| compound | space group | system | measured | method | volume [Å³/atom] |
|---|---|---|---|---|---|
| CoNiGeSi | Pmn2$_1$ | - | - | revPBE | 12.9 |
| InAlN$_2$ | R3m | under uniaxial strain of +1.6% in the [0001] direction | - | PBE+D3 | 13.3 |
| ScAlO$_3$ | P4/mbm | - | ScAlO3 (Pnma): volume = 9.30 Å³/atom (283 K, diffraction) | DFT-PBE | 9.6 |
| YGa$_2$AlN$_4$ | Pm | - | - | MACE-MPA-0 (machine-learned potential) | 12.9 |
| Al4PAs3 | Pmm2 | +1% biaxial strain in the (001) plane | - | DFT-PBE | 23.1 |
| GdZn | Pm-3m | - | volume = 23.68 Å³/atom (diffraction) | DFT-PBE | 23.5 |
| Co$_6$PtNi | P-6m2 | under uniaxial strain of +0.8% in the [0001] direction | - | DFT-PBEsol | 11.1 |
| Hf2Pd | I4/mmm | - | volume = 19.48 Å³/atom (diffraction) | optB88-vdW | 19.5 |